Simulation summary

GFN1-xTB (tight binding) gives h-BN (P63/mmc) (at 1.5 GPa) a volume of 8 Å³/atom. When BN (P63/mmc) at ambient pressure is measured, the volume is 9.04 Å³/atom (diffraction).

DFT (LDA) predicts that MoN (P6₃/mmc) has a density of states within about 0.2 eV of the Fermi level of 0.380 states/eV per atom.

PBE0@PBE predicts that BiBrSe (Pnma) has a calculated band gap of 2.7 eV. When BiBrSe (Pnma) is measured, the optical gap is 1.5 eV (light polarised E parallel to c).

optB88-vdW gives Bi₂MnS₄ (R3̄m) a volume of 24 Å³/atom.

PBE+U predicts that CaFe₂O₆Ti (R3) (remark: doubtful) has a hole mass (harmonic mean over directions) of 3.157 m_e.

PET-OMat-S (machine-learned potential) predicts that MgCdGe2P4 (I-4) (-2.4% biaxial strain in the (001) plane) has an energy relative to the unstrained cell of 7.775 meV/atom and a mean in-plane stress, positive in tension of -2.309 GPa.

DFT (LDA) predicts that LuMo6S8 (R-3) (+1.2% biaxial strain in the (0001) plane) has a strain normal to the (0001) plane of -0.720 %.

PBE+D4 gives CaCdI₄ (P2/m) a volume of 37 Å³/atom.